DFT results

formula	symmetry	system	method	remark	highest phonon wavenumber at q = 0 (without LO–TO splitting) [cm-1]	experiment
Zr2MoN	Immm	-	PET-MAD-S 1.6 (machine-learned potential)	without LO-TO splitting	688	-
RbLiHgF6	P312	-	PBEsol	without LO-TO splitting	452	-
Ta3Al5 intermetallic	#47	-	PBEsol	without LO-TO splitting	354	-
chalcopyrite CdGeAs2	-	+3% strain applied along the [110] axis	GAM	without LO-TO splitting	235	CdGeAs2 (I-42d): highest zone-centre phonon 274 cm⁻¹ (at room temperature, by Raman scattering, on a slice of an ingot)
Mg2CdTeO6	#146	-	r2SCAN	without LO-TO splitting	707	-
Mg2SSe	#122	-	r2SCAN	without LO-TO splitting	337	-
lautite (CuAsS)	-	-	r2SCAN	without LO-TO splitting	371	-
Zn3SeTe2	#119	-	Stillinger-Weber (force field)	without LO-TO splitting	308	-
Cs4H4TeS3	#8	-	HSE06	without LO-TO splitting	4271	-
calcium yttrium copper silicide (CaYCuSi)	#216	-	HSE06	without LO-TO splitting	247	-
Na2SiS3	Cmc21	-	r2SCAN	without LO-TO splitting	580	-
Hf2IrCo3 intermetallic	#166	-	HSE06	doubtful: the cells may be in different spin or electronic states, so their differences needn't come from the stated change; without LO-TO splitting	349	-
Zn5S2SeTe2	#8	(001)-plane biaxial strain: +2%, cell clamped out of plane	HSE06	without LO-TO splitting	292	-
sodium chromium hydride (Na3CrH6)	#148	-	vdW-DF-cx	without LO-TO splitting	1652	-
copper tin gallium oxide (CuSn2GaO4)	#12	+2% strain applied along the [001] axis	HSE06	without LO-TO splitting	644	-
thallium magnesium gallium chloride (TlMgGaCl6)	#149	-	PET-OMat-S (machine-learned potential)	without LO-TO splitting	292	-